DFT results

At the DFT (PBE) level, dirhodium trisulfide (Rh2S3) (R-3c) (1.5 GPa) shows a theoretical energy gap of 0.42 eV. In the lab, Rh2S3 (Pbcn) at ambient pressure shows a band gap of 0.8 eV (300 K, thermal activation). According to DFT (PBEsol), silver chromium diselenide (AgCrSe2) (R3m) (opposite spins on successive (10-10) layers) has a density of 6.602 g/cm^3 and a mean distance to the closest neighbouring atom of 2.501 Å. At the DFT (PBEsol) level, LaB2O4Cl (P-1) (8 GPa) shows a mean atomic volume of 12.1 Å³/atom. Measurements on LaB2O4Cl (P-1) at ambient pressure find a volume of 13.53 Å³/atom (diffraction). At the DFT (PBE) level, α-germanium shows an arithmetic mean of the Voigt and Reuss shear moduli of 44.15 GPa, a VRH-averaged elastic modulus E of 106.1 GPa, a c11 of 103.8 GPa, a c12 of 37.14 GPa, a c44 of 53.26 GPa and a Poisson's ratio (Voigt–Reuss–Hill average) of 0.202. Experiment gives it a shear modulus of 54.8 GPa, a Young's modulus of 132 GPa, a C11 of 128.5 GPa (single crystal, 298 K, adiabatic), a C12 of 48 GPa (single crystal, 300 K), a C44 of 67.3 GPa (single crystal, 298 K) and a Poisson's ratio of 0.207 (isotropic average of measured elastic constants). According to vdW-DF-cx, Li2SnWO6 (R3) has a mean atomic volume of 10.7 Å³/atom. According to DFT (PBEsol), Ba2SrTi3O9 (P4/mmm) (remark: doubtful) has a harmonic average of the effective mass of holes over crystal directions of 1.191 m_e. At the MACE-MPA-0 (machine-learned potential) level, In3PAs2 (Imm2) (remark: without LO-TO splitting) shows a top zone-centre optical mode of 299 cm⁻¹. At the vdW-DF level, silver monohydride (AgH) (P6_3mc) shows a lowest optical phonon frequency at Γ (imaginary shown as negative) of 48.36 cm⁻¹. According to DFT (PBE), Ti2NbCo2Al3 (Pmm2) (under uniaxial strain of -1.2% in the [100] direction) has a net magnetic moment μ of 0.15 μB per atom. According to PBE+D3(BJ), InB7P8 (Pmm2) (1.5 GPa) has a DOS within ~0.4 eV of EF of 0.091 states/eV per atom. At the LDA+U level, manganous chloride (MnCl2) (P-3m1) (remark: not the ground state) shows a maximum spin magnetic moment on a single atom of 4.561 μB. According to DFT (PBE), In2AlSb3 (I-4m2) has an incompressibility of 39 GPa.